Calculated properties

As measured, CrN (orthorhombic antiferromagnetic, Pnma) has an ordered moment of 2.36 μB (for Cr, neutron diffraction). At the r²SCAN+SOC level, CrN [I4/mmm] shows a density of states within about 0.4 eV of the Fermi level of 0.178 states/eV per atom, a largest spin moment on one atom of 2.570 μB and a largest orbital moment on one atom, in size of 0.022 μB.
At the OFR2 level, InGaAs₂ [P4/mmm] shows a density of states within about 0.4 eV of the Fermi level of 0.553 states/eV per atom.
According to TM, NbMoSe₄ [P-3m1] (ε_[11-20] = +0.75%, uniaxial) has a density of states within about 0.4 eV of the Fermi level of 0.395 states/eV per atom.
At the LDA level, TiMo₃S₂Te₆ [P3m1] (at a pressure of 1.5 GPa) shows a density of states within about 0.4 eV of the Fermi level of 0.338 states/eV per atom.